InLiF4 (Cmmm) by rev-vdW-DF2 -> V/N 12.6 A^3/atom; vs measured: InLiF4 (Pbcn): volume 11.54 Å³/atom (diffraction)
rock salt SrTe by PET-OMat-S (machine-learned potential) -> V/N 38.0 A^3/atom
Ir3Co (Pm-3m) by PBEsol -> V/N 13.2 A^3/atom
B1 LaS by PBEsol -> V/N 24.4 A^3/atom; vs measured: volume 24.24 Å³/atom (diffraction)
AlPO4 (P21) by PBE -> V/N 16.2 A^3/atom; vs measured: AlPO4 (P3121): volume 12.89 Å³/atom (diffraction)
ZrNbP (Pnma) by SevenNet-0 (machine-learned potential) -> V/N 17.3 A^3/atom; vs measured: volume 17.08 Å³/atom (diffraction)
ZrHfCN (R3m) by PBEsol -> V/N 12.1 A^3/atom
AlBP2 (P-4m2) by PBE+rVV10L -> V/N 15.9 A^3/atom
YInN2 (P4/mmm) by MACE-MPA-0 (machine-learned potential) -> V/N 14.0 A^3/atom
AlInYN3 (Cm) by r2SCAN -> V/N 14.3 A^3/atom
Ba2TiSnO6 (P4/mmm) by rigid-ion Morse (force field) -> V/N 13.4 A^3/atom
Bi2Ca (Cmcm) by r2SCAN -> V/N 31.3 A^3/atom; vs measured: volume 30.82 Å³/atom (diffraction)
TaNbN2 (Imm2) by PBEsol -> V/N 10.6 A^3/atom
Zn2SO (P3m1) by PBE -> V/N 16.2 A^3/atom
GaInAlSe2S (Cm) by PBE+D3(BJ) -> V/N 24.9 A^3/atom
zinc blende CdSe by SevenNet-0+D3(BJ) (machine-learned potential) -> V/N 28.8 A^3/atom; vs measured: CdSe (P63mc): volume 28.05 Å³/atom (diffraction)
TiVO4 (I-4m2) by SevenNet-l3i5 (machine-learned potential) -> V/N 11.6 A^3/atom
TiGeSi (C2/c) by MACE-MPA-0 (machine-learned potential) -> V/N 15.0 A^3/atom
AlGaInYN4 (Cm) by PBEsol -> V/N 13.7 A^3/atom
PbCdPd4La2 (P-3m1) by PET-MAD-S 1.6 (machine-learned potential) -> V/N 22.2 A^3/atom
HfNbN2 (P-6m2) by PBE -> V/N 11.2 A^3/atom
ZnPdMg4 (C2/m) by PBE -> V/N 18.7 A^3/atom
ordered Cd0.25Hg0.25Zn0.5S (P3m1) by Stillinger-Weber (force field) -> V/N 22.2 A^3/atom
ordered In0.5Ga0.5Sb0.5P0.5 (R3m) by PBE -> V/N 28.2 A^3/atom